Computed values

| Crystal | Space group | Case | Theory | Calculated Eg [eV] | measured |
|---|---|---|---|---|---|
| monoclinic Mg2ZnHgSe4 | Cm, No. 8 | uniaxially strained by -2% along [100] | DD-PBE0 | 2.02 | - |
| orthorhombic Zn2SnGeAs4 | Aem2, No. 39 | - | HSE06 | 0.21 | - |
| Lu3Cu3SeS5 | P31m | +4.5% shear strain between [1-100] and [11-20] | HSE06 | 2.37 | - |
| SnSe | Pm-3m | on the lattice of PbSe | SCAN+rVV10 | 0.00 | unstrained SnSe (phase not stated): band gap = 0.9 eV (indirect, bulk) |
| α-GeSe | Pnma, No. 62 | (001)-plane biaxial strain: +3% | HSE06 | 1.28 | unstrained GeSe (orthorhombic, Pnma): band gap = 1.1 eV (indirect) |
| rhombohedral Sc2NAs | R-3m, No. 166 | - | OFR2 | 0.00 | - |
| monoclinic Pb2HgO2Cl2 | C2/m, No. 12 | - | HSE06 | 3.20 | - |
| HfV3Ga2C2 | P3m1 | - | BLYP | 0.00 | - |
| Cr3Si-type V3Ge | - | uniaxial strain ∥ [110]: +3%, transverse dimensions constant | HSE06 | 0.00 | unstrained V3Ge (Pm-3n): band gap = 0 eV (a metal, no gap) |
| orthorhombic Ca2Pt2Hg | Immm, No. 71 | - | HISS+SOC | 0.00 | - |
| triclinic Rh4Au2Ni5 | P-1, No. 2 | at the lattice parameters of Co2Rh4Ni5 | r²SCAN | 0.00 | - |
| trigonal Bi2CN2O2 | P-3m1, No. 164 | - | mTASK | 3.25 | - |
| monoclinic KAlSeTe | Cc, No. 9 | - | HSE06 | 3.39 | - |
| trigonal CdHg5S5Se | P3m1, No. 156 | - | WC | 0.00 | - |
| orthorhombic KAgO2 | Pmmm, No. 47 | - | GW (G0W0 from r2SCAN) | 2.60 | - |
| trigonal CoNi2Al3 | P-3m1, No. 164 | - | AM05 | 0.00 | - |
| cubic HfMnRhCo | F-43m, No. 216 | - | r²SCAN | 0.00 | - |
| hexagonal ZrRuSi | P-62m, No. 189 | - | HISS+SOC | 0.00 | band gap = 0 eV (Fe2P type, a metal, no gap) |
| MgHg2S3 | P-3m1 | - | r²SCAN | 0.00 | - |
| In3As2Sb | P31m | - | PBEsol+D3 | 0.00 | - |
| cubic Kr | Im-3m, No. 229 | - | HSE06+D3 | 8.64 | Kr (solid, Fm-3m): band gap = 11.61 eV |
| Fe2S3N | C2/m | C2/m order with 50% unlike pairs | HSE12s | 0.00 | - |
| tetragonal HfScIr2 | P4/mmm, No. 123 | - | HSE06 | 0.00 | - |
| tetragonal Ag5F4I | I4/m, No. 87 | +2.25% equibiaxial strain in (001), other strain components zero | HSE06 | 1.76 | - |